DFT results

Y3Mg3Ag2Al [P-62m, No. 189] was studied in DFT (r2SCAN), where its volume equals 23.7 A^3/atom. CsTlPbBi2 [I-4m2, No. 119] was studied in r²SCAN+rVV10, where its volume equals 39.1 A^3/atom. Within DFT (r2SCAN), BaMg9Pt2 [I41/amd, No. 141] is found to have a volume of 22.3 A^3/atom. La5Pd2Pt5 [C2/m] was studied in DFT (r2SCAN), where its volume equals 23.9 A^3/atom. Within DFT (r2SCAN), Sc2Zr3Co2 [C2/m, No. 12] is found to have a volume of 19.8 A^3/atom. Within r²SCAN+U, Li2Fe2Si4O11 [P-1, No. 2] is found to have a volume of 11.0 A^3/atom. norbergite (Mg3SiO4F2) was studied in DFT (r2SCAN), where its volume equals 10.5 A^3/atom. In the lab, it shows a volume of 10.38 Å³/atom (296 K, diffraction). Cu2GaF6 [Pnnm, No. 58] was studied in r²SCAN+U, where its volume equals 12.6 A^3/atom. Within DFT (r2SCAN), NbIr4Al3 [P4/mmm, No. 123] is found to have a volume of 14.0 A^3/atom. Within DFT (r2SCAN), Sc2Ni2Rh4B [I4/mmm, No. 139] is found to have a volume of 13.3 A^3/atom. Within r²SCAN+rVV10, C20H34N4O8Pd [P-1, No. 2] is found to have a volume of 8.2 A^3/atom. Sr3Ga2Si4 [C2/m, No. 12] was studied in DFT (r2SCAN), where its volume equals 23.5 A^3/atom. Within DFT (r2SCAN), KNO3 phase IV [Pnma] is found to have a volume of 14.0 A^3/atom. As measured, it has a volume of 15.96 Å³/atom (298 K, diffraction). Within r²SCAN+rVV10, Cs9AlO4 [I4/mcm, No. 140] is found to have a volume of 52.9 A^3/atom. Zr2Ta3Fe [P63/mmc, No. 194] was studied in DFT (r2SCAN), where its volume equals 18.8 A^3/atom. Within DFT (r2SCAN), CaMg2Zn2Ga2 [R-3m] is found to have a volume of 20.0 A^3/atom. Within r²SCAN+rVV10, C5H4CdN2O5 [P21/c, No. 14] is found to have a volume of 9.4 A^3/atom. Measurements on it find a volume of 9.79 Å³/atom (295 K, diffraction). RbRh(SO4)2 [C2/m, No. 12] was studied in DFT (r2SCAN), where its volume equals 14.1 A^3/atom. Sc3Zr2Zn3 [Immm, No. 71] was studied in DFT (r2SCAN), where its volume equals 19.8 A^3/atom. HfPd2Cu [P4/mmm, No. 123] was studied in DFT (r2SCAN), where its volume equals 15.6 A^3/atom. Sr3Ga4Ge4 [C2/m, No. 12] was studied in DFT (r2SCAN), where its volume equals 23.6 A^3/atom. Within DFT (r2SCAN), AgCuRhO4 [Imma, No. 74] is found to have a volume of 11.9 A^3/atom. Ba6NiPd2Au [R3] was studied in DFT (r2SCAN), where its volume equals 40.2 A^3/atom. Within DFT (r2SCAN), WCrB [Pmma, No. 51] is found to have a volume of 10.7 A^3/atom.